DFT results

## α-SnSe, two-dimensional crystal, 1-layer-thick film
rev-vdW-DF2 results
ionization energy: 4.48 eV
experimental value: SnSe (orthorhombic (GeS-type, Pnma)): ionisation energy 4.92 eV ((100) face, XPS secondary cut-off)